{"formula": "YNi7Al4", "sg": "Pm", "xc": "r2SCAN+rVV10", "mean atomic volume [A^3/atom]": 13}
{"formula": "ordered TiSnS3.5Se0.5", "sg": "P3m1", "xc": "r2SCAN+D3(BJ)", "mean atomic volume [A^3/atom]": 22}
{"formula": "strontium subnitride", "sg": "R-3m", "xc": "LDA", "electronic density of states near the Fermi level (within about 0.2 eV) [states/eV per atom]": 0.335, "mean Fermi velocity ⟨vF⟩ [10⁵ m/s]": 4.516}
{"formula": "Mg2CoZn3", "sg": "R-3m", "xc": "GGA-PBEsol", "ΔHf [eV per atom]": -0.2}
{"formula": "M-carbon (C)", "xc": "GFN1-xTB (tight binding)", "mean atomic volume [A^3/atom]": 6, "expt.": "C (Fd-3m): volume = 5.67 Å³/atom (293 K, diffraction)"}
{"formula": "Ta6FeP2", "sg": "P-62m", "xc": "HSE06", "electronic density of states near the Fermi level (within about 0.2 eV) [states/eV per atom]": 0.560}
{"formula": "PdAgZnAl", "sg": "P42/mmc", "xc": "GGA-PBEsol", "calculated band gap [eV]": 0.0}
{"formula": "Ba3Sc4O9", "sg": "R-3", "xc": "rigid-ion Morse (force field)", "arithmetic mean of the Voigt and Reuss shear moduli [GPa]": 63.87, "Hill-averaged Young's modulus [GPa]": 164.6, "polycrystalline Poisson's ratio ν (Hill average)": 0.289, "polycrystalline P-wave velocity [km/s]": 6.407, "shear sound speed (polycrystalline) [km/s]": 3.492, "elastic-constant Debye temperature TD [K]": 474.7}
{"formula": "W4Cr9", "sg": "R-3m", "case": "-2.4% biaxial strain in the (0001) plane, other dimensions held", "xc": "r²SCAN", "remark": "doubtful", "ΔE vs. the undeformed cell [meV per atom]": 33.88}
{"formula": "GaAlBSb3", "sg": "Cm", "xc": "r²SCAN", "shear sound speed (polycrystalline) [km/s]": 2.887, "elastic-constant Debye temperature TD [K]": 324.9}
{"formula": "InCoS2", "sg": "R-3m", "xc": "LDA", "elastic-constant Debye temperature TD [K]": 275.5}
{"formula": "Ir4NiCu", "sg": "P3m1", "case": "lattice fixed to that of Co4NiCu", "xc": "r²SCAN", "electronic density of states near the Fermi level (within about 0.2 eV) [states/eV per atom]": 0.921}
{"formula": "Ca4RhAg3", "sg": "R-3m", "xc": "HSE06", "mean atomic volume [A^3/atom]": 24}
{"formula": "Ag2Sn3Pb", "sg": "Pn-3m", "xc": "SCAN+rVV10", "remark": "doubtful", "electronic density of states near the Fermi level (within about 0.4 eV) [states/eV per atom]": 0.570}
{"formula": "Cu2ZnSiS4", "sg": "Pc", "case": "-3% biaxial strain in the (001) plane", "xc": "HSE06", "lattice parameter along the a axis [Å]": 5.958, "unit-cell parameter b [Å]": 6.215, "lattice parameter c [Å]": 9.708, "mass density [g cm⁻³]": 4.076, "mean nearest-neighbour distance [Å]": 2.184, "min. S–1NN distance [Å]": 2.118, "expt.": "Cu2ZnSiS4 (Pc): a = 6.134 Å (synchrotron powder X-ray diffraction, on the paper's own axes); unstrained Cu2ZnSiS4 (orthorhombic wurtz-stannite, Pmn21): density = 3.97 g/cm³ (calculated from X-ray cell)"}
{"formula": "Hg2Be2S3Te", "sg": "P4mm", "xc": "r²SCAN", "ΔHf [eV per atom]": -0.2}